First-principles data

r2SCAN run on yttrium zinc nitride (Y₄ZnN₃) in P6₃/mmc (remark: the magnetic order is undecided) finished: net spin moment = 0.1 μ_B/atom
r2SCAN run on AgCrSe2 in R3m finished: volume = 21 Å^3/atom [lab value: volume = 20.66 Å³/atom (4 K, diffraction)]
r²SCAN+rVV10 run on wurtzite beryllium selenide finished: volume = 17 Å^3/atom
r2SCAN run on Cd2Si2As3P in C2 finished: shear modulus = 36 GPa, tensile modulus = 94 GPa
r²SCAN+U run on scandium vanadium oxide (Sc₃VO₆) in Ia3̄ finished: max. atomic moment = 1.57 μB, saturation magnetization = 0.00 T, E(lowest non-FM order) − E(FM) = -1 meV per magnetic atom
DD-RSH-CAM with spin-orbit coupling run on indium(III) chloride (InCl₃) in C2/m finished: theoretical bandgap difference (lowest direct − fundamental, DD-RSH-CAM) = 0.06 eV
r²SCAN+rVV10 run on copper mercury aluminum telluride (CuHg₂AlTe₄) in Pmn2₁ finished: volume = 31 Å^3/atom
r²SCAN+rVV10 run on Y3AlN2 in P63/mmc finished: shear modulus = 75 GPa, tensile modulus = 183 GPa
r2SCAN run on calcium lanthanum copper silicide (CaLaCuSi₃) in Fmmm finished: net spin moment = 0.0 μ_B/atom
r2SCAN run on Sr2DyRuO6 in P21/c, neutral O vacancy, O-rich finished: formation energy = 4.2 eV
r2SCAN run on Ag4SnP10 in R3m finished: E_f = -0.1 eV atom⁻¹
r²SCAN+rVV10 run on manganese zirconium iodide (MnZrI₆) in P3̄1c, (0001) facet finished: specific surface energy = 0.1 J m⁻²
RPA on RPBE's orbitals, for r²SCAN+rVV10's lowest face run on Mg₅Hf₃ intermetallic in P4/mmm finished: RPA surface energy = 0.85 J m⁻²
r²SCAN+rVV10 run on L12 Pd₃Sn in Pm3̄m, (110) facet finished: specific surface energy = 1.9 J m⁻²
r2SCAN run on ruthenium aluminum germanide (Ru₄AlGe₃) in R3, (101̄1) facet (remark: on the first side of (10−11), next to Al, Ge and Ru) finished: N₂ dissociation barrier starting from the gas-phase molecule at the r2SCAN level = 1.57 eV, dissociation barrier of adsorbed N₂ (r2SCAN) = 2.68 eV, ETS(N₂ dissociation, r²SCAN) = 1.570 eV, N₂ dissociated-state energy with the fragments next to each other (r2SCAN meta-GGA) = 0.68 eV
r2SCAN run on PdAu₃ intermetallic in I4/mmm finished: E_f = -0.1 eV atom⁻¹ [lab value: PdAu3 (alloy, Fm-3m): formation enthalpy = -32 kJ/mol (298 K, direct reaction calorimetry)]